{"compound": "NaCaBi", "space_group": "F-43m", "method": "PET-OMat-S (machine-learned potential)", "bulk elastic modulus [GPa]": 24}
{"compound": "zinc-blende MgTe", "method": "DFT (r2SCAN)", "energy difference ΔE with respect to the R3m phase [meV per atom]": 0.34}
{"compound": "InAl3Se4", "space_group": "P63mc", "system": "on the lattice of InAl3Te4", "method": "rVV10", "calculated min. direct gap [eV]": 0.367}
{"compound": "MgCdZnSe3", "space_group": "No. 186", "method": "PET-OMAD-S (machine-learned potential)", "GH [GPa]": 16.72, "Hill-averaged Young's modulus [GPa]": 45.22, "c11 [GPa]": 73.90, "c12 [GPa]": 43.01, "c13 [GPa]": 33.34, "c33 [GPa]": 92.99}
{"compound": "Mg3N2", "space_group": "No. 167", "method": "PET-OMAD-S (machine-learned potential)", "cell volume per atom [Å³/atom]": 12.1}
{"compound": "Au2Si", "space_group": "Cmc21", "method": "r2SCAN+rVV10", "remark": "doubtful: it includes the strain energy of another functional's geometry", "ΔHf [eV/atom]": 0.06}
{"compound": "TiSi3C4", "space_group": "No. 25", "method": "DFT (r2SCAN)", "static relative permittivity": 13.8}
{"compound": "WAl2", "space_group": "Cmcm", "method": "optB88-vdW", "density of electronic states g(E) within roughly 0.2 eV on either side of the Fermi level [states/eV per atom]": 0.246}
{"compound": "InSH", "space_group": "No. 187", "method": "DFT (LDA)", "cell volume per atom [Å³/atom]": 14.0}
{"compound": "CaTiN2", "space_group": "No. 129", "expt.": "CaTiN2 (Pmmn): volume 13.41 Å³/atom (293 K, diffraction)", "method": "DFT (r2SCAN)", "cell volume per atom [Å³/atom]": 13.4}
{"compound": "InGa2P3", "space_group": "Pmm2", "method": "HISS", "calculated min. direct gap [eV]": 2.428}
{"compound": "Sr4SbBiO", "space_group": "I4mm", "method": "DFT (PBEsol)", "cell volume per atom [Å³/atom]": 30.4}